Simulation summary

Crystal; Symmetry; System; Method; Result; expt.
SrMo2O4(AsO4)2; P21/c; -; DFT (r2SCAN); "elastic shear modulus 33 GPa; modulus of elasticity 84 GPa"; -
Zn4B6O13; I-43m; -; DFT (r2SCAN); average volume per atom 9.1 Å^3/atom; volume = 9.08 Å³/atom (300 K, diffraction)
rhodium tin sulfide (RhSnS); P21/c; -; strained cells' levels (r²SCAN, without spin-orbit coupling); valence-band deformation potential 1.4 eV; -
intermetallic Co7Ni; Fm-3m; -; DFT (r2SCAN); magnetic moment 1.72 μB per atom; -
inverse spinel Ga2MgO4; Imma; -; Boltzmann equation in the hybrid HSE06; "off-diagonal share of the lattice thermal conductivity at 300 K in an HSE06 BTE calculation 1.51 %; HSE06 anisotropy ratio (max/min) of the lattice thermal conductivity at 300 K 1.12; phonon thermal conductivity κ_ph at 300 K in the direction of poorest heat conduction, calculated with HSE06 27.6 W/m·K; mean relative phonon linewidth at 300 K (HSE06) 1.1 %; orientationally averaged κ_ph at T = 300 K from the BTE with HSE06 force constants 28.98 W/m·K"; Ga2MgO4 (spinel, Fd-3m): thermal conductivity = 16.26 W/(m K) (single crystal, 298 K)
hafnium selenide (HfSe); P-6m2; -; DFT (r2SCAN); "elastic shear modulus 83 GPa; modulus of elasticity 206 GPa"; -
Cu4FeGe2S7; C2; -; DFT (r2SCAN); bulk elastic modulus 83 GPa; -
Sr3Si2As4; C2/c; -; HSE06 with spin-orbit coupling where it matters, over all directions; electron effective mass 0.41 m0; -
AlCuTeS; I212121; -; DFT (r2SCAN); average volume per atom 22.6 Å^3/atom; -
Ca3Se2S; Cc; -; r²SCAN+rVV10; calculated E_g 3.63 eV; -
Cs3NdP2O8; P21/m; temperature: 300; hybrid DFT (HSE06); "maximum directional lattice thermal conductivity κ_lat at T = 300 K (BTE with HSE06 force constants) 0.98 W/m·K; isotopically pure mean κ_L at 300 K (HSE06, BTE) 0.70 W/m·K; relative contribution of four-phonon processes to the scattering of heat-carrying modes at 300 K, from the Boltzmann transport equation with HSE06 15.6 %; phonon mean free path at which the normalized cumulative κ_L reaches 0.5 (BTE with HSE06, T = 300 K) 4.5 nm; BTE-calculated a-axis lattice thermal conductivity κ_L at T = 300 K at the HSE06 level 0.48 W/m·K; BTE-calculated LTC along the b axis at 300 K using HSE06 0.98 W/m·K"; -
In2GeTe; I-42d; -; DFT (r2SCAN); "ρ_calc 5.45 g/cc; energy above the convex hull of competing phases -12 meV per atom; cohesive energy per atom 2.98 eV/atom"; -